Experimentally, unstrained WS2 (P63/mmc) has a highest zone-centre phonon of 438.3 cm⁻¹ (powder, 300 K, infrared reflectance).
Q: What does r²SCAN+D3(BJ) give for 2H-WS2 (sheared by +1.12% between the [11-20] and [0001] axes) (remark: without LO-TO splitting)?
A: The ω_max(Γ) is 444 cm^-1.

Q: What does r2SCAN give for In5AlAs2Sb4 in P3m1, trigonal (keeping the Ga5AlAs2Sb4 lattice) (remark: without LO-TO splitting)?
A: The ω_max(Γ) is 377 cm^-1.

Task: estimate the PBEsol result for InGa6P5As2 in R3m, rhombohedral (under uniaxial strain of -2.25% in the [11-20] direction, other dimensions fixed) (remark: without LO-TO splitting).
Answer: ω_max(Γ) 381 cm^-1

Q: What does HISS give for Y2ZnPd3 in R-3m, rhombohedral (remark: without LO-TO splitting)?
A: The ω_max(Γ) is 250 cm^-1.

Task: estimate the MACE-MPA-0+D3(BJ) (machine-learned potential) result for YAlCO in P63mc, hexagonal (remark: without LO-TO splitting).
Answer: ω_max(Γ) 677 cm^-1

Q: What does r2SCAN give for Li3ClI2 in Imm2, orthorhombic (+1.5% (001) biaxial strain, out-of-plane dimension fixed) (remark: without LO-TO splitting)?
A: The ω_max(Γ) is 341 cm^-1.

Q: What does HSE06 give for HfNi5 in Cmmm, orthorhombic (remark: without LO-TO splitting)?
A: The ω_max(Γ) is 259 cm^-1.

In the lab, InN (F-43m) shows a highest zone-centre phonon of 457 cm⁻¹ (film, Raman scattering).
Task: estimate the AM05 result for cubic InN ((001)-plane biaxial strain: +1.6%) (remark: without LO-TO splitting).
Answer: ω_max(Γ) 439 cm^-1

Q: What does rVV10 give for Sn3TiS7Te in P3m1, trigonal (remark: without LO-TO splitting)?
A: The ω_max(Γ) is 334 cm^-1.

Q: What does AM05 give for SnSe2 in I-42d, tetragonal (under uniaxial strain of -4.5% in the [110] direction) (remark: without LO-TO splitting)?
A: The ω_max(Γ) is 240 cm^-1.

Experimentally, BiFeO3 (R3c) has a highest zone-centre phonon of 598.84 cm⁻¹ (R3c, E mode, highest Raman-active mode).
Task: estimate the HSE06 result for rhombohedral BiFeO3 in R3c, rhombohedral (remark: without LO-TO splitting).
Answer: ω_max(Γ) 675 cm^-1

Task: estimate the r2SCAN result for ordered Hf0.25Zr0.5Ti0.25O2 in P-42m, tetragonal ((100)-plane biaxial strain: -1%) (remark: without LO-TO splitting).
Answer: ω_max(Γ) 753 cm^-1

Task: estimate the PBEsol result for La2NiCu in Amm2, orthorhombic (keeping the La2PdCu lattice) (remark: without LO-TO splitting).
Answer: ω_max(Γ) 134 cm^-1

Task: estimate the HSE06 result for BaTaBiO6 in P312, trigonal (remark: without LO-TO splitting).
Answer: ω_max(Γ) 725 cm^-1

Task: estimate the PET-OMat-S (machine-learned potential) result for Pt5IrSi3 in Amm2, orthorhombic (remark: without LO-TO splitting).
Answer: ω_max(Γ) 407 cm^-1

Q: What does r²SCAN+D3(BJ)-ATM give for AgZnAsO4 in I-4, tetragonal (remark: without LO-TO splitting)?
A: The ω_max(Γ) is 831 cm^-1.

Q: What does r²SCAN+rVV10 give for PbGe2Br6 in C2/m (remark: without LO-TO splitting)?
A: The ω_max(Γ) is 179 cm^-1.

Q: What does PBEsol give for NaHgSbSe4 in I-4 (remark: without LO-TO splitting)?
A: The ω_max(Γ) is 248 cm^-1.

Q: What does r2SCAN give for damiaoite (PtIn2) (under uniaxial strain of +0.75% in the [110] direction) (remark: without LO-TO splitting)?
A: The ω_max(Γ) is 137 cm^-1.

Q: What does PBEsol give for Sr2Co3O5 in Immm, orthorhombic (remark: without LO-TO splitting)?
A: The ω_max(Γ) is 598 cm^-1.

Q: What does PBEsol give for Ca2LaNbO6 in R3, rhombohedral (remark: without LO-TO splitting)?
A: The ω_max(Γ) is 713 cm^-1.

Task: estimate the HSE06 result for Ni2HfGe2 in I4/mmm (remark: without LO-TO splitting).
Answer: ω_max(Γ) 311 cm^-1

Q: What does PET-OMat-S (machine-learned potential) give for NaLaGeO4 in P4/nmm, tetragonal (keeping the NaLaHfO4 lattice) (remark: without LO-TO splitting)?
A: The ω_max(Γ) is 737 cm^-1.

In experiments on unstrained BeO (bromellite, P63mc), the highest zone-centre phonon is 1097 cm⁻¹ (Raman).
Task: estimate the PBEsol result for wurtzite BeO (under uniaxial strain of -1% in the [1-100] direction) (remark: without LO-TO splitting).
Answer: ω_max(Γ) 876 cm^-1

In the lab, unstrained Ga2S3 (Cc) shows a highest zone-centre phonon of 407 cm⁻¹ (powder, Raman scattering).
Task: estimate the r2SCAN result for hexagonal Ga2S3 in P61, hexagonal ((11-20)-plane biaxial strain: +2%) (remark: without LO-TO splitting).
Answer: ω_max(Γ) 404 cm^-1

Task: estimate the PET-OMat-S (machine-learned potential) result for CsNa2InCl6 in R3, rhombohedral (remark: without LO-TO splitting).
Answer: ω_max(Γ) 251 cm^-1

Q: What does PBEsol give for Pb3Se2Te in P21/m, monoclinic (remark: without LO-TO splitting)?
A: The ω_max(Γ) is 140 cm^-1.

Q: What does r2SCAN give for SrGa2O4 in C2, monoclinic (keeping the SrAl2O4 lattice) (remark: without LO-TO splitting)?
A: The ω_max(Γ) is 805 cm^-1.

Task: estimate the HSE06 result for Ag2CdSiSe3Te in Cm (-1.5% biaxial strain in the (100) plane) (remark: without LO-TO splitting).
Answer: ω_max(Γ) 418 cm^-1

Q: What does HSE06 give for Na2TlPSe4 in I-42m, tetragonal (remark: without LO-TO splitting)?
A: The ω_max(Γ) is 434 cm^-1.

Task: estimate the PBEsol result for Ni4NbWAl6 in C2/m, monoclinic (keeping the Ti4NbWAl6 lattice) (remark: without LO-TO splitting).
Answer: ω_max(Γ) 347 cm^-1

Task: estimate the PBEsol result for LaY2LuO6 in P3m1, trigonal ((0001)-plane biaxial strain: -1.5%) (remark: without LO-TO splitting).
Answer: ω_max(Γ) 542 cm^-1